According to PET-OMat-S (machine-learned potential), TiFe2BaO6 [R3, no. 146] (+1% [0001] uniaxial strain) has a volume of 12 Å³ per atom.

At the GGA-PBE level, Sn2Pd3Ag3 [Pmm2, no. 25] shows a volume of 18 Å³ per atom.

At the GGA-PBEsol level, VSc [R-3m, no. 166] (remark: doubtful) shows a volume of 17 Å³ per atom.

According to CHGNet 0.3.0 (machine-learned potential), Ga5P3As2 [R3m] (-0.5% uniaxial strain along [0001]) has a volume of 22 Å³ per atom.

According to GGA-PBE, Ru2CuP2I2 [F-43m, no. 216] (+0.5% [111] uniaxial strain) has a volume of 21 Å³ per atom.

At the GGA-PBE level, Ga3As2Sb [P3m1, no. 156] shows a volume of 26 Å³ per atom.

According to RPBE, otavite (cadmium(II) carbonate) [R-3c, no. 167] ((0001) plane strained biaxially by +3%) has a volume of 13 Å³ per atom. Experimentally, unstrained CdCO3 (R-3c) has a volume of 11.39 Å³/atom (diffraction).

According to GGA-PBE, Mg3N [P6322, no. 182] has a volume of 16 Å³ per atom.

At the GGA-PBE level, LiC [Immm, no. 71] shows a volume of 12 Å³ per atom. In experiments on it, the volume is 11.99 Å³/atom (diffraction).

At the LDA level, AlGaY2N4 [P2/m, no. 10] shows a volume of 11 Å³ per atom.

According to GGA-PBEsol, Pb2ScSbO6 [P4/mmm, no. 123] has a volume of 13 Å³ per atom.

At the PET-OMat-S (machine-learned potential) level, GaB4N5 [R3m] (+1% biaxial strain in the (10-10) plane) shows a volume of 7 Å³ per atom.

According to rigid-ion Morse (force field), gadolinium orthoaluminate [R-3c, no. 167] (+3% [1-100] uniaxial strain) (remark: doubtful: the cells may differ in a second way, such as a distortion that only some of them made, so their differences needn't come from the stated change) has a volume of 11 Å³ per atom. When unstrained GdAlO3 (Pnma) is measured, the volume is 10.38 Å³/atom (295 K, diffraction).

According to r²SCAN+rVV10, beta-tin(II) selenide has a volume of 26 Å³ per atom. Experimentally, SnSe (Fm-3m) has a volume of 27.27 Å³/atom (diffraction).

At the PET-MAD-S 1.6 (machine-learned potential) level, PtCu3Al4 [P4/mmm] (+1.5% biaxial strain in the (001) plane) shows a volume of 14 Å³ per atom.

According to GGA-PBEsol, Pb2ZrRuO6 [R3m] has a volume of 13 Å³ per atom.

According to GGA-PBEsol, Ti3SiS8 [C2/m, no. 12] has a volume of 18 Å³ per atom.

According to GGA-PBE, Fe3AsO7 [R3m, no. 160] has a volume of 13 Å³ per atom.

According to GGA-PBE, MnFCl [F-43m, no. 216] (remark: not the ground state) has a volume of 16 Å³ per atom.

At the GGA-PBEsol level, ordered Mg0.25Zn0.75O [P3m1, no. 156] ((0001) plane strained biaxially by -1%) shows a volume of 12 Å³ per atom.

At the GFN1-xTB (tight binding) level, AlIn2P3 [P3m1, no. 156] (+1.6% [0001] uniaxial strain) shows a volume of 25 Å³ per atom.

According to MACE-MPA-0 (machine-learned potential), Ag8S [Immm] has a volume of 20 Å³ per atom.

According to MEAM (force field), NiCoFeMn [Pmm2, no. 25] ((001) plane strained biaxially by +1.6%) has a volume of 12 Å³ per atom.

According to GGA-PBE, NbTiC2 [P4/mmm, no. 123] has a volume of 11 Å³ per atom.